Calculated properties

According to r2SCAN meta-GGA, the Mössbauer hyperfine parameters of 197Au in Au4 Cd2 Sr1 in #139 has a quadrupole splitting ΔEQ of Au of 1.32 mm/s, an EFG Vzz (Au) of 11.1 ×10²¹ V/m² and an Au quadrupolar asymmetry parameter ηQ of 0.88.
At the r2SCAN with spin–orbit coupling level, Ca1 Ir2 V2 in #139 shows an orbital magnetic moment of vanadium with spins along c of -0.024 μ_B and a mL(V) with spins along the a direction of -0.017 μ_B.
At the r2SCAN with spin–orbit coupling level, Mn1 O6 Pt3 in #65 shows a mL(Mn) with spins along the a direction of 0.003 μ_B and an orbital magnetic moment of manganese with spins along c of 0.004 μ_B.
At the HSE06 with spin–orbit coupling level, holes in cubic titanium(IV) pyrophosphate in #205 (remark: The holes are so heavy that they may hop rather than move in bands, which the calculation assumes) shows a largest ratio of power factor to scattering time at 300 K of 11 ×10¹⁰ W/(m K² s), a largest ratio of power factor to scattering time at 600 K of 11 ×10¹⁰ W/(m K² s) and a largest ratio of power factor to scattering time at 900 K of 11 ×10¹⁰ W/(m K² s).
According to r2SCAN meta-GGA, In2 Pd3 Sb1 in #63 has a luminous transmittance of a 10 nm thick film of 31 %.
According to r2SCAN meta-GGA, the a-Ti0.9Al0.1O1.95–Si interface (remark: a learned potential made the glass; this method failed its lab check) has a gate dielectric density of 3.153 g/cm^3 and an optical dielectric constant of the insulator of 4.280.
At the r2SCAN meta-GGA level, the Mössbauer hyperfine parameters of 193Ir in Ir1 La6 Rh1 in #163 shows a quadrupole splitting ΔEQ of Ir of 0.08 mm/s, an EFG Vzz (Ir) of 0.54 ×10²¹ V/m² and an Ir quadrupolar asymmetry parameter ηQ of 0.00.
According to r2SCAN with spin–orbit coupling, rhombohedral iron trifluoride in #167 has an orbital magnetic moment of iron with spins along c of 0.012 μ_B and a mL(Fe) with spins along the a direction of 0.012 μ_B.
At the HSE06 with spin–orbit coupling level, holes in LiHF2 in R-3m shows a thermopower S with 1e+18 carriers/cm³ at 300 K of 844 uV/K, a thermopower S with 1e+19 carriers/cm³ at 300 K of 645 uV/K, a thermopower S with 1e+20 carriers/cm³ at 300 K of 447 uV/K and a thermopower S with 1e+21 carriers/cm³ at 300 K of 251 uV/K.
According to r2SCAN meta-GGA, Ag1 Al1 O4 Si1 in #82 (remark: signs depend on the cell's orientation) has a SHG coefficient d14 of 0.00 pm/V.
At the r2SCAN with HSE06 band edges level, a N_W center in tungsten dinitride in #227 (equilibrated with the crystal's decomposition phases) (remark: further charges may be stable; From another starting structure this defect rearranged the whole cell, so a lower form exists, its energies are upper limits, and its levels may be wrong) shows a formation energy (EF = Eg/2) of 4.65 eV.
According to r2SCAN+rVV10, Ce1 Na2 Pa1 Se4 in #10 has an E_above_hull of 31 meV per atom, a Fermi-level density of states of 0.34 per eV per atom and a Sommerfeld constant without mass enhancement of 6.32 mJ/(mol K²).
According to r2SCAN meta-GGA, Au1 Mg1 Pt1 in #63 has an EFG Vzz (Au) of 12.2 ×10²¹ V/m², an Au quadrupolar asymmetry parameter ηQ of 0.92, a magnitude of the Au quadrupole coupling constant of 161 MHz and a highest zero-field quadrupole resonance frequency of the Au nuclei of 91.4 MHz.
At the r2SCAN meta-GGA level, Au3 La2 Pt1 in #25 shows an EFG Vzz (Pt) of -30.2 ×10²¹ V/m² and a Pt quadrupolar asymmetry parameter ηQ of 0.95.
According to r2SCAN shifted to the HSE06 gap, Ca1 O6 Os1 Sr2 in #14 has a direct optical absorption coefficient α at λ = 589 nm of 16 per μm.
According to HSE06 hybrid DFT, a Ba_Si center in amorphous Si0.4N0.4O0.2 (remark: this method failed its lab check in oxides; a learned potential made the glass; the carrier often lies away from the defect) has a standard deviation of the (0/-2) charge transition level above the VBM across sites of 0.68 eV.
At the r2SCAN+rVV10 level, Ba3PtN in P21/m shows a cell volume per atom of 36.7 A^3/atom.
When CuInS2 (chalcopyrite, I-42d) is measured, the band gap is 1.55 eV (single crystal, optical absorption). At the GW (G0W0 from r2SCAN) level, CuAu-type copper indium sulfide shows a calculated band gap of 0.94 eV.
At the r2SCAN with spin–orbit coupling level, Heusler Fe2CrGa shows a magnetocrystalline anisotropy constant of 0.22 MJ/m³ and an E_MAE of 0.022 meV per magnetic atom.
According to HSE06 with spin–orbit coupling, holes in Mo2 Se2 Te4 W1 in #156 has a largest ratio of power factor to scattering time at 300 K of 4.7 ×10¹⁰ W/(m K² s), a largest ratio of power factor to scattering time at 600 K of 9.1 ×10¹⁰ W/(m K² s) and a largest ratio of power factor to scattering time at 900 K of 20 ×10¹⁰ W/(m K² s).
At the r2SCAN meta-GGA level, Ga6 Mg2 Pt1 in #12 shows an EFG Vzz (Pt) of -8.35 ×10²¹ V/m² and a Pt quadrupolar asymmetry parameter ηQ of 0.04.
According to HSE06 hybrid DFT, Ba2 F1 O3 Ti1 in #129 has a calculated band gap of 1.70 eV.
At the HSE06 with spin–orbit coupling level, silver orthovanadate in #15 shows an intrinsic conductivity normalised by the scattering time τ along the axis of highest σ at 900 K of 6.2e-05 ×10¹⁸ per Ω m s, an electrical conductivity divided by relaxation time (undoped, second-best conducting axis, 900 K) of 2.2e-05 ×10¹⁸ per Ω m s and a smallest principal value of intrinsic σ/τ at 900 K of 1.9e-05 ×10¹⁸ per Ω m s.
At the HSE06 with spin–orbit coupling level, electron carriers in As3 Mg2 Sr2 in #12 shows a thermopower S with 1e+21 carriers/cm³ at 300 K of 2 uV/K.